{"formula": "rhombohedral AlInO3", "sg": "No. 161", "case": "(11-20) slab, 5.1 Å film", "xc": "HISS", "computed direct band gap [eV]": 4.026}
{"formula": "orthorhombic AlIn2As3", "sg": "No. 36", "case": "(110) slab, 4.1 Å film", "xc": "optB88-vdW", "computed direct band gap [eV]": 2.074}
{"formula": "monoclinic TiZrMgO5", "sg": "No. 12", "xc": "HSEsol", "computed direct band gap [eV]": 4.611}
{"formula": "rhombohedral Zn2Cd2KAs3", "sg": "No. 166", "xc": "HSE12", "computed direct band gap [eV]": 0.765, "hole conductivity effective mass (directional harmonic mean) [m₀]": 0.138}
{"formula": "CdZn4S3Te2", "sg": "Imm2", "case": "(100) surface, 8.1 Å film", "xc": "DFT (PBEsol)", "computed direct band gap [eV]": 1.453}
{"formula": "tetragonal ordered Si0.5Sn0.5", "sg": "No. 95", "case": "(001) slab, 7.4 Å film, hydrogen-capped", "xc": "hybrid DFT (HSE06)", "computed direct band gap [eV]": 2.248}
{"formula": "HfNAt", "sg": "Pmmn", "case": "sheet, 1 layer", "xc": "HSE06+D3", "computed direct band gap [eV]": 2.019}
{"formula": "SnSe", "sg": "I4/mmm", "case": "(110) surface, 12.1 Å film", "xc": "hybrid DFT (HSE06)", "computed direct band gap [eV]": 0.781, "expt.": "bulk SnSe (orthorhombic (GeS-type, Pnma)): smallest direct gap = 1.07 eV (single crystal, 20 K, photoreflectance)"}